Q: What does PBEsol give for LaPt5 (P6/mmm, hexagonal) (under uniaxial strain of -1.6% in the [1-100] direction) (remark: doubtful)?
A: The mean density of states in a window of roughly ±0.2 eV centred on EF is 0.709 states/eV per atom.

Q: What does HSE06@PBE give for YTaO4 (I-4m2, tetragonal) (+2.4% equibiaxial strain in (001), other strain components zero)?
A: The calculated band gap Eg is 4.2 eV.
As measured, unstrained YTaO4 (phase not stated) has an optical gap of 5.0 eV (luminescence excitation spectrum).

Task: estimate the rev-vdW-DF2 result for ZnSn2GeO4 (Cm) (at 2 GPa) (remark: doubtful).
Answer: directional harmonic mean hole mass ⟨1/mh*⟩⁻¹ 2.138 m₀

Task: estimate the PBEsol result for In4ISe2S (Cm, monoclinic) (under 4 GPa pressure).
Answer: mean density of states in a window of roughly ±0.2 eV centred on EF 0.392 states/eV per atom

Q: What does r2SCAN give for cubic Cs3Sb (under uniaxial strain of -1% in the [110] direction)?
A: The V/N is 49 Å^3/atom.

Task: estimate the PBE result for Sn3STe2 (P-3m1, trigonal) (33% unlike-species pairs, P-3m1 ordering).
Answer: cell parameter a 4.401 Å, lattice parameter c 10.73 Å, volumetric mass density 5.933 g cm⁻³ and average nearest-neighbor distance ⟨dNN⟩ 3.075 Å

Q: What does PBE give for MoTaAs3 (C2/m, monoclinic) (under uniaxial strain of -0.5% in the [100] direction)?
A: The calculated band gap Eg is 0.0 eV.

Task: estimate the r2SCAN result for Rb2SnAs2 (Ibam, orthorhombic).
Answer: volumetric mass density 3.954 g cm⁻³, average nearest-neighbor distance ⟨dNN⟩ 3.010 Å, cell parameter a 7.506 Å, cell length b 14.13 Å, lattice parameter c 6.961 Å and mean bond length between the Rb site and its 10 nearest neighbours 3.819 Å
Experiment gives Rb2SnAs2 (Ibam) a = 7.454, b = 13.974, c = 6.942 Å (diffraction, on the paper's own axes).

Task: estimate the PBEsol result for YAlO3 (Imma, orthorhombic) (under uniaxial strain of +1.5% in the [001] direction).
Answer: maximum first-shell Y–neighbour separation r_max 2.330 Å and avg. transverse strain εT -0.409 %

Task: estimate the PBEsol result for CrAlB3 (Cm, monoclinic) (ε_biax = -1% in the (001) plane).
Answer: V/N 9 Å^3/atom

Task: estimate the CHGNet 0.3.0 (machine-learned potential) result for Pt3Pd (Cmmm) (+1% uniaxial strain along [100]).
Answer: V/N 16 Å^3/atom

Task: estimate the PET-OMat-S (machine-learned potential) result for Ru2CoNiSi8 (Cm) (-1% uniaxial strain along [001]).
Answer: V/N 14 Å^3/atom

Q: What does LDA give for GeBiSbTe4 (R-3m, rhombohedral)?
A: The directional harmonic mean hole mass ⟨1/mh*⟩⁻¹ is 0.075 m₀.

Q: What does PBEsol give for HfVO4 (Cmmm) (-3% biaxial strain in the (001) plane)?
A: The magnetic moment is 0.2 μB per atom.

Q: What does PBEsol give for Cd5OSe4 (I4/mmm, tetragonal)?
A: The volumetric mass density is 7.118 g cm⁻³, the average nearest-neighbor distance ⟨dNN⟩ is 2.554 Å, the cell parameter a is 3.906 Å, the lattice parameter c is 27.33 Å and the d_avg (Cd site to first-shell neighbours) is 2.717 Å.

Task: estimate the PBEsol result for Fe2OSe (R-3m, rhombohedral) (lattice fixed to that of Fe2OS).
Answer: magnetic moment 1.4 μB per atom

Q: What does revTPSS give for FeNi (P-6m2, hexagonal)?
A: The magnetic moment is 1.7 μB per atom.
Measurements on Fe0.5Ni0.5 (alloy, Fm-3m) find a saturation moment per atom of 1.65 μB (magnetisation).

Q: What does PBE give for WTiNb2O8 (Pm, monoclinic)?
A: The mean density of states in a window of roughly ±0.4 eV centred on EF is 0.472 states/eV per atom.

Q: What does rigid-ion Morse (force field) give for Ge2Si3O10 (C2, monoclinic) (ε_biax = +1% in the (001) plane)?
A: The V/N is 24 Å^3/atom.

Task: estimate the MACE-MPA-0 (machine-learned potential) result for ScCu2PS2 (I4/mmm).
Answer: frequency of the lowest Γ-point optical mode (negative values denote imaginary frequencies) 17.05 cm^-1

Task: estimate the PBE result for Pb4Sb2O (I4/mmm, tetragonal).
Answer: V/N 29 Å^3/atom

Q: What does PBE give for W4BSe (I-4m2) (on the lattice of W4BS)?
A: The average nearest-neighbor distance ⟨dNN⟩ is 2.276 Å and the mean bond length between the Se site and its 6 nearest neighbours is 2.340 Å.

Q: What does MACE-MPA-0 (machine-learned potential) give for rock salt LiCl (ε_biax = +4.5% in the (110) plane)?
A: The energy relative to the unstrained structure is 15.96 meV per atom and the average in-plane stress (tensile positive) is 2.978 GPa.

Q: What does revPBE give for Co3Fe (Pm-3m, cubic)?
A: The E_f is 0.0 eV/atom.